{"compound": "hcp In", "method": "DFT (LDA)", "volume [Å³/atom]": 24.6, "lab value": "In (I4/mmm): volume = 25.49 Å³/atom (diffraction)"}
{"compound": "Sn2Pb2HgSe5", "space_group": "Cm", "method": "PET-OMat-S (machine-learned potential)", "volume [Å³/atom]": 28.4}
{"compound": "hexagonal CoPdS2", "space_group": "P-6m2", "method": "MACE-MPA-0 (machine-learned potential)", "volume [Å³/atom]": 15.2}
{"compound": "monoclinic Bi2O5S", "space_group": "Cm", "system": "at 5 GPa", "method": "MACE-MPA-0 (machine-learned potential)", "volume [Å³/atom]": 13.6}
{"compound": "hexagonal ordered Sr0.5Ca0.5Pt3Al2", "space_group": "P6/mmm", "method": "PET-MAD-S 1.6 (machine-learned potential)", "volume [Å³/atom]": 18.0}
{"compound": "PtCu2Al3", "space_group": "P-3m1", "method": "optB86b-vdW", "volume [Å³/atom]": 13.6}
{"compound": "monoclinic Pd4TiV", "space_group": "C2/m", "method": "MACE-MPA-0 (machine-learned potential)", "volume [Å³/atom]": 15.0}
{"compound": "orthorhombic C2HCl5", "space_group": "Pnma", "system": "at 2 GPa", "method": "MACE-MPA-0+D3(BJ) (machine-learned potential)", "volume [Å³/atom]": 18.3}